According to r²SCAN+U+rVV10, PbCuAsO4 in P-1 has a calculated band-gap energy of 2.52 eV.
According to r2SCAN meta-GGA, InWO4 in P-1 has a calculated band-gap energy of 0.77 eV.
At the HSE06 hybrid DFT level, CdP2 in Pna2_1 shows a calculated band-gap energy of 2.11 eV. In the lab, CdP2 (P43212) shows a band gap of 2.02 eV (single crystal, 293 K).
According to an optimally tuned hybrid with spin-orbit coupling, Mg2Al2Se4S in P-3m1 has a calculated band-gap energy of 3.03 eV.
According to HSE06 hybrid DFT, BaSrCeZrO6 in P-1 has a calculated band-gap energy of 4.28 eV.
At the evGW0 level, Ti(CO3)2 in Pa-3 shows a calculated band-gap energy of 4.99 eV.
According to r²SCANh, LuCuS2 in P3m1 has a calculated band-gap energy of 2.33 eV.
According to an optimally tuned hybrid with spin-orbit coupling, RaSi6N8 in Imm2 has a calculated band-gap energy of 5.25 eV.
According to G0W0 with spin-orbit coupling, AlTe in R-3m has a calculated band-gap energy of 1.65 eV.
At the HSE06 hybrid DFT level, CuMg14AlO16 in Pmmm shows a calculated band-gap energy of 2.67 eV.
At the r2SCAN meta-GGA level, TiV2C3 in P-3m1 shows a calculated band-gap energy of 0.00 eV.
At the r²SCAN+rVV10 level, In3SbTe3 in Cm shows a calculated band-gap energy of 0.42 eV.
At the HSE06+D3 level, ordered Hg0.5Cd0.5Te0.5Se0.5 in R3m shows a calculated band-gap energy of 0.17 eV.
According to HSE06 hybrid DFT, BiTiRuO6 in P312 has a calculated band-gap energy of 1.46 eV.
According to HSE06 hybrid DFT, Y3InO6 in R-3 has a calculated band-gap energy of 5.25 eV. Experimentally, Y1.5In0.5O3 (alloy, Ia-3) has a band gap of 4.7 eV (film, UV-vis transmission).
At the HSE06 hybrid DFT level, KZnP in P6_3/mmc shows a calculated band-gap energy of 1.67 eV.
At the HSE06 hybrid DFT level, ordered PbHf0.5Zr0.5O3 in R3 shows a calculated band-gap energy of 4.08 eV.
At the DD-RSH-CAM with spin-orbit coupling level, CuCdGaS3 in Cm shows a calculated band-gap energy of 2.03 eV.
According to HSE06 hybrid DFT, AgCuAl2S4 in I-4 has a calculated band-gap energy of 3.04 eV.
According to DD-RSH-CAM with spin-orbit coupling, Mg2AsN3 in Cmc21 has a calculated band-gap energy of 4.95 eV.
At the DFT (PBEsol) level, rock-salt ScS in Fm-3m shows a calculated band-gap energy of 0.00 eV. In the lab, it shows a band gap of 0 eV (metallic, no gap).
At the r2SCAN meta-GGA level, Sr3Zn4 in Immm shows a calculated band-gap energy of 0.00 eV.
According to GW (G0W0 from r²SCAN), MgCN2 in R-3m has a calculated band-gap energy of 6.80 eV.
At the G0W0 with spin-orbit coupling level, ordered Mg0.5Hg0.5Te in I-42d shows a calculated band-gap energy of 1.62 eV.
According to r²SCANh, monoclinic HfO2 in P2_1/c has a calculated band-gap energy of 5.50 eV. Experiment gives it a band gap of 5.8 eV (monoclinic).
According to HSE06 hybrid DFT, CoCrO4 in Cmcm has a calculated band-gap energy of 2.18 eV.
According to an optimally tuned hybrid with spin-orbit coupling, MgGaF5 in C2221 has a calculated band-gap energy of 11.77 eV.
At the r²SCAN+rVV10 level, NaMgBO3 in C2/c shows a calculated band-gap energy of 4.68 eV.
According to r2SCAN meta-GGA, Hg2ZnS3 in Imm2 has a calculated band-gap energy of 0.50 eV.
At the HSE06 hybrid DFT level, Tb7Cu3Te12 in P1 (remark: 4f levels left out) shows a calculated band-gap energy of 1.00 eV.
At the DD-RSH-CAM level, Er3ScS6 in P2_1/m (remark: 4f levels left out) shows a calculated band-gap energy of 2.05 eV.
According to an optimally tuned hybrid with spin-orbit coupling, Mg2CdTe3 in Cc has a calculated band-gap energy of 3.14 eV.